Computed values

MS-B86bl gives Sr$_2$Pd$_4$As$_3$Pb [P$\bar{4}$m2] (biaxial ε$_∥$ = -2.25%, (110) plane) an average volume per atom of 20.8 Å³ per atom.
DFT (LDA) gives PtSbS [P2$_1$3] (under 6 GPa) an average volume per atom of 18.4 Å³ per atom.
In experiments on Mo2VS4 (C2/m), the volume is 16.03 Å³/atom (diffraction). DFT-PBEsol gives Mo$_2$VS$_4$ [C2/m] an average volume per atom of 15.3 Å³ per atom.
r2SCAN+rVV10 predicts that CoI3 [C2/m] (+1.6% uniaxial strain along [010]) has an average volume per atom of 31.3 Å³ per atom.
DFT-HSE06 gives VZrHf$_2$N$_4$ [Pmmm] (under 9 GPa) an average volume per atom of 10.9 Å³ per atom.
DFT-PBEsol predicts that ZnNi5 [R32] has an average volume per atom of 10.7 Å³ per atom.
PET-OMat-S (machine-learned potential) predicts that Cu$_2$Ni$_5$Ru [P$\bar{6}$m2] has an average volume per atom of 11.6 Å³ per atom.
WC predicts that 2H-LiTaS2 [P63/mmc] has an average volume per atom of 15.4 Å³ per atom.
DFT-PBEsol predicts that IrCr$_8$ [I4/mmm] has an average volume per atom of 11.6 Å³ per atom.
DFT-PBEsol gives AlRbSe$_2$O$_8$ [P$\bar{3}$m1] (under 8 GPa) an average volume per atom of 13.4 Å³ per atom.
DFT-PBEsol predicts that MgIn2SiSn2 [Ibam] has an average volume per atom of 24.6 Å³ per atom.
EAM (force field) predicts that Pt$_9$Zr$_2$Mg [P4/mmm] (biaxial ε$_∥$ = +2%, (110) plane) has an average volume per atom of 17.0 Å³ per atom.
PET-OMAD-S (machine-learned potential) gives CsCl-type caesium bromide [Pm$\bar{3}$m] an average volume per atom of 38.1 Å³ per atom.
When C12H12N2Te2 (P-1) at ambient pressure is measured, the volume is 11.63 Å³/atom (93 K, diffraction). PET-OMAD-S+D3(BJ) (machine-learned potential) predicts that C$_{12}$H$_{12}$N$_2$Te$_2$ [P$\bar{1}$] (under 2 GPa) has an average volume per atom of 9.5 Å³ per atom.
DFT-r2SCAN gives BaAgAlF6 [P312] (at 6 GPa) an average volume per atom of 14.7 Å³ per atom.
PET-MAD-S 1.6+D3(BJ) (machine-learned potential) predicts that Al$_2$Ga$_5$Sb$_7$ [I$\bar{4}$m2] (uniaxial strain ε = -1.2% along [001]) has an average volume per atom of 28.5 Å³ per atom.
BEEF-vdW predicts that Sn$_4$CuAu$_2$ [R$\bar{3}$m] has an average volume per atom of 24.4 Å³ per atom.
In experiments on USbSe (P4/nmm), the volume is 25.20 Å³/atom (diffraction). rVV10 predicts that USbSe [P4/nmm] has an average volume per atom of 26.5 Å³ per atom.
DFT-PBEsol predicts that Cu$_4$AgRu$_2$ [R3m] (biaxial ε$_∥$ = +2.25%, (0001) plane) has an average volume per atom of 13.2 Å³ per atom.
In the lab, unstrained PbZrO3 (Pbam) shows a volume of 14.25 Å³/atom (300 K, diffraction). DFT-r2SCAN gives PbZrO3 [R-3] (+1.5% uniaxial strain along [0001]) an average volume per atom of 17.5 Å³ per atom.
As measured, unstrained TiO2 (I41/amd) has a volume of 11.17 Å³/atom (diffraction). Buckingham (force field) gives anatase TiO2 [I41/amd] (-3% biaxial strain in the (001) plane) an average volume per atom of 11.1 Å³ per atom.
DFT-PBEsol predicts that Sr$_2$Ba$_2$Sb$_2$O [I4/mmm] has an average volume per atom of 32.1 Å³ per atom.
DFT-PBEsol gives Al$_3$Ni$_2$Ru [P$\bar{3}$m1] an average volume per atom of 12.3 Å³ per atom.
r2SCAN+D3(BJ) predicts that Nb$_2$PdSe$_6$ [C2/m] (biaxial ε$_∥$ = -1%, (100) plane) has an average volume per atom of 21.7 Å³ per atom.
BEEF-vdW gives Li$_8$Ni [I4/mmm] an average volume per atom of 16.7 Å³ per atom.
r2SCAN+D3(BJ) gives ReW$_2$SSe$_5$ [Cm] (biaxial ε$_∥$ = -3%, (001) plane) an average volume per atom of 19.2 Å³ per atom.
MACE-MPA-0 (machine-learned potential) gives RhNb$_2$Ta$_3$ [P4/mmm] (biaxial ε$_∥$ = -0.75%, (001) plane) an average volume per atom of 17.4 Å³ per atom.
DFT-r2SCAN predicts that Zn$_2$AuBaSi [I4mm] has an average volume per atom of 21.4 Å³ per atom.
SevenNet-l3i5 (machine-learned potential) gives W$_2$Ta [Cmmm] an average volume per atom of 16.6 Å³ per atom.
Measurements on Au2U (P-3m1) find a volume of 20.30 Å³/atom (diffraction). DFT-HSE06 gives Au$_2$U [Cmmm] an average volume per atom of 21.0 Å³ per atom.
DFT-PBEsol gives ZrCu [Cm] (uniaxial strain ε = -4.5% along [001]) an average volume per atom of 16.8 Å³ per atom.
PET-OMAD-S (machine-learned potential) predicts that SnPbSTe [P2$_1$/m] has an average volume per atom of 28.3 Å³ per atom.